DFT results

DFT-LDA run on NbCo4Ti5 (P4/mmm) finished: electronic DOS in a window of about ±0.2 eV centered on the Fermi energy = 1.267 states/eV per atom, largest single-site spin moment (m_max) = 0.000 μB
r²SCAN+D3(BJ) run on C4H5N3O2 (No. 1), P = 6 GPa finished: volume per atom = 7.6 Å3/atom [experiment: C4H5N3O2 (P1) at ambient pressure: volume = 9.69 Å³/atom (105 K, diffraction)]